DFT results

SnSb2Br2 (R-3m) by rev-vdW-DF2 => average volume per atom 34.4 Å^3/atom
LiNbO3-type LiTaO₃ by HSE06 => average volume per atom 10.5 Å^3/atom [experiment: volume = 10.57 Å³/atom (293 K, diffraction)]
tetragonal Ag₂HgTiS₄ (#82) by r²SCAN+rVV10 => average volume per atom 23.1 Å^3/atom
rhombohedral Zr₃B₄C (#166) by r2SCAN => average volume per atom 11.0 Å^3/atom
trigonal Li₂BiSe₂Br (#164) by r2SCAN => average volume per atom 23.4 Å^3/atom
LaBeSi (P-6m2) by r2SCAN => average volume per atom 20.4 Å^3/atom
ScTeCl (C2/m) by r²SCAN+rVV10 => average volume per atom 28.5 Å^3/atom
NbCO4 (Cmmm) by r²SCAN+D4 => average volume per atom 15.2 Å^3/atom
ZrSiH (Cmcm) by r2SCAN => average volume per atom 12.4 Å^3/atom
cubic CaAuBi by r²SCAN+rVV10 => average volume per atom 27.0 Å^3/atom [experiment: volume = 26.80 Å³/atom (diffraction)]
tetragonal LuBi₂O₄Cl (#123) by HSE06 => average volume per atom 16.4 Å^3/atom [experiment: volume = 16.18 Å³/atom (diffraction)]
orthorhombic K₂AuBi (#63) by r²SCAN+rVV10 => average volume per atom 34.2 Å^3/atom
tetragonal MgZnNF (#123) by r2SCAN => average volume per atom 10.8 Å^3/atom
rock-salt AgCl by r²SCAN+rVV10 => average volume per atom 20.8 Å^3/atom [experiment: volume = 21.33 Å³/atom (diffraction)]
hexagonal LuHS (#194) by r²SCAN+D4 => average volume per atom 13.9 Å^3/atom
cubic Sc₂Cr₃O₁₂ (#198) by r2SCAN => average volume per atom 17.4 Å^3/atom
anatase-type IrO₂ by PBEsol => average volume per atom 12.0 Å^3/atom [experiment: IrO2 (P42/mnm): volume = 10.68 Å³/atom (diffraction)]
rhombohedral SrCS₃ (#161) by r²SCAN+rVV10 => average volume per atom 22.1 Å^3/atom
Fe2RhGe (F-43m) by r2SCAN => average volume per atom 12.7 Å^3/atom
trigonal SrCaPt₂P₂ (#164) by r²SCAN+rVV10 => average volume per atom 20.7 Å^3/atom
Tl2Ba3I8 (C2) by r2SCAN => average volume per atom 44.8 Å^3/atom
orthorhombic Y₂Pd₂In (#65) by r2SCAN => average volume per atom 22.5 Å^3/atom
hexagonal In₂GaAlO₆ (#187) by HSE06 => average volume per atom 11.2 Å^3/atom
tetragonal LaAgBi₂ (#129) by r2SCAN => average volume per atom 28.7 Å^3/atom
LiMgAl2 (F-43m) by r2SCAN => average volume per atom 17.4 Å^3/atom
monoclinic K₃Na₂ThP₃ (#12) by r²SCAN+rVV10 => average volume per atom 30.3 Å^3/atom
hexagonal ThMn₂Al₃ (#191) by r2SCAN => average volume per atom 18.1 Å^3/atom
trigonal K₅Li₄Au (#164) by r2SCAN => average volume per atom 43.5 Å^3/atom
monoclinic Hg₃Br₂ (#12) by r²SCAN+rVV10 => average volume per atom 28.5 Å^3/atom
tetragonal La₂O₂Te (#139) by r2SCAN => average volume per atom 22.4 Å^3/atom [experiment: volume = 22.26 Å³/atom (diffraction)]
monoclinic BaBeSiO₄ (#8) by r2SCAN => average volume per atom 13.7 Å^3/atom
tetragonal La₂ZnO₄ (#139) by r²SCAN+rVV10 => average volume per atom 13.7 Å^3/atom